DFT results

| Compound | Space group | System | Theory | Remark | Result | measured |
|---|---|---|---|---|---|---|
| IrCu2Al | Cmmm | - | PBE | - | theoretical density 10.76 g/cm^3; mean distance to the closest neighbouring atom 2.555 Å; unit cell dimension a 5.110 Å; b lattice parameter 7.354 Å; length of lattice vector c 2.843 Å; mean bond length between the Ir site and its 12 nearest neighbours 2.668 Å | - |
| TiVGa5 | Pmc21 | +2% biaxial strain in the (010) plane | r2SCAN | - | longest V bond length in the first coordination shell 2.793 Å; lattice strain perpendicular to the (010) planes -0.951 % | - |
| TaOsHgZn | P4mm | at 8 GPa | PBEsol | - | volume 16 Å³/atom | - |
| Au6GaAlH12 | R-3m | - | SevenNet-l3i5 (machine-learned potential) | - | elastic constant C11 24.84 GPa; elastic constant C12 30.78 GPa; elastic constant C13 48.67 GPa; elastic constant C33 362.1 GPa; elastic constant C44 -0.87 GPa | - |
| lead difluoride (PbF2) | P4_2/mnm | - | PBEsol | - | theoretical density 6.689 g/cm^3; mean distance to the closest neighbouring atom 2.435 Å; unit cell dimension a 5.594 Å; length of lattice vector c 3.890 Å; shortest Pb–X distance (X any atom) 2.435 Å | PbF2 (phase not stated): density = 8.37 g/cm³ (293 K) |
| orthorhombic tridymite (silicon dioxide) | C222_1 | -0.8% uniaxial strain along [100] | SevenNet-l3i5+D3(BJ) (machine-learned potential) | without LO-TO splitting | highest-frequency Γ mode without LO–TO splitting 1216 cm⁻¹ | unstrained SiO2 (P42/mnm): highest zone-centre phonon = 966.2 cm⁻¹ (Raman) |
| B33 HfPt | Cmcm | - | PET-OMAD-S (machine-learned potential) | without LO-TO splitting | highest-frequency Γ mode without LO–TO splitting 155 cm⁻¹ | - |
| Ge4SSe3 | Pm | - | GW (G0W0 from PBE) | - | calculated band gap 1.0 eV | GeS0.25Se0.75 (alloy, Pnma): band gap = 1.27 eV (nanostructure, diffuse reflectance) |